stannous oxide [Pmn2₁]; HSE06@PBE; calculated energy gap 2.16 eV; vs observed: SnO (P4/nmm): band gap 0.7 eV (indirect, approximate)
2H-tin(IV) sulfide, isolated sheet, 4 monolayers; DFT-HSE06; calculated energy gap 2.23 eV; vs observed: SnS2 (P-3m1): band gap 2.27 eV (monolayer)
Cd2PCl [R3m], (11-20) surface, 10.8 Å film; r2SCAN+D4; calculated energy gap 1.15 eV
Ba1 F4 Sr1 [R-3m], (11-20) surface, d_slab = 6.5 Å; DFT-PBEsol (remark: doubtful); calculated energy gap 6.12 eV
Cd1 Hg1 Se1 Te1 [R3m], (11-20) surface, d_slab = 8.9 Å; DFT-PBEsol; calculated energy gap 1.00 eV
HfPtSSe3 [Pm], sheet, 1 layer; DFT-HSE06; calculated energy gap 1.22 eV
Al1 As1 Ga1 Sb1 [R3m], (11-20) surface, d_slab = 4.2 Å; DFT-r2SCAN; calculated energy gap 1.80 eV
Al2 As1 In1 N2 [P3m1], (11-20) surface, d_slab = 3.5 Å; DFT (LDA); calculated energy gap 1.83 eV
Ge2 Ni1 Pd1 [P2₁/m], (010) surface, d_slab = 5.2 Å; rev-vdW-DF2; calculated energy gap 0.00 eV
Ge1 O4 Si1 [Cmmm], (010) surface, d_slab = 9.2 Å; DFT-PBE; calculated energy gap 1.94 eV
NaZnSb, (100) film, about 9 Å thick, with Sn for the outermost Zn; DFT-PBE; calculated energy gap 0.24 eV
C2 Cr1 Ti1 [R-3m]; optB86b-vdW; calculated energy gap 0.00 eV
WVSe3S, sheet; DFT-PBE; calculated energy gap 0.00 eV
MgZnO2 [R-3m]; DFT-PBE; calculated energy gap 2.64 eV; vs observed: Mg0.5Zn0.5O (alloy): band gap 4.5 eV (film, metastable solid solution)
ilmenite cadmium metastannate [R-3]; DFT-PBE (remark: doubtful); calculated energy gap 0.93 eV; vs observed: band gap 3.07 eV (ilmenite)
millerite (nickel monosulfide) [R3m], (11-20) surface, d_slab = 9.4 Å; DFT-PBEsol; calculated energy gap 0.00 eV; vs observed: bulk NiS (hexagonal NiAs-type, low-temperature phase, P63/mmc): band gap 0.15 eV (single crystal, optical reflectivity)
orthorhombic perovskite magnesium metagermanate; DFT-PBEsol; calculated energy gap 3.00 eV; vs observed: MgGeO3 (Pbca): optical gap 5.68 eV (polycrystal, 295 K, diffuse reflectance)
Cu3 Sc1 [I4/mmm], (100) surface, d_slab = 3.9 Å; DFT (LDA); calculated energy gap 0.00 eV
Pb5 S4 Te1 [I4/m], (110) surface, d_slab = 20.1 Å; DFT-PBEsol; calculated energy gap 0.56 eV
As1 In2 P1 [P3m1]; HSE06@PBE; calculated energy gap 0.75 eV
Al2 As1 Sb1 [P3m1]; HSE06@PBE; calculated energy gap 0.93 eV
tantalum(V) oxide [Cmmm], (100) surface, d_slab = 3.9 Å; HSE06@PBE; calculated energy gap 4.79 eV; vs observed: Ta2O5 (phase not stated): band gap 4.0 eV (n-type)
tantalum(IV) selenide [C2/m]; AM05; calculated energy gap 0.00 eV; vs observed: TaSe2 (2H, P63/mmc): band gap 0 eV (a metal, no gap)
Ge2 O8 Si1 Sn1 [Pmmm]; DFT-HSE06; calculated energy gap 3.23 eV
Ge1 Se1 Sn1 Te1 [Pm]; HSE06@PBE; calculated energy gap 0.62 eV
tantalum metal [Im-3m], (110) surface, d_slab = 4.6 Å; DFT-r2SCAN; calculated energy gap 0.00 eV; vs observed: bulk Ta (Im-3m): band gap 0 eV (a metal, no gap)
Mn1 N2 Na2 [P-3m1]; DFT (LDA); calculated energy gap 0.00 eV
silicon monophosphide, isolated sheet; DFT-HSE06; calculated energy gap 2.65 eV
cubic SrF2 [Fm-3m], (111) surface, 10.0 Å film; HSE06@PBE; calculated energy gap 8.45 eV
WZ aluminium arsenide, (10-10) surface, d_slab = 13.9 Å; DFT-HSE06; calculated energy gap 2.16 eV; vs observed: bulk AlAs (F-43m): band gap 2.16 eV
Ir1 Ni1 Ru1 Si6 [Imm2], (100) surface, d_slab = 7.8 Å; DFT-PBEsol; calculated energy gap 0.00 eV
Fe2Ni [Immm]; DFT-PBEsol; calculated energy gap 0.00 eV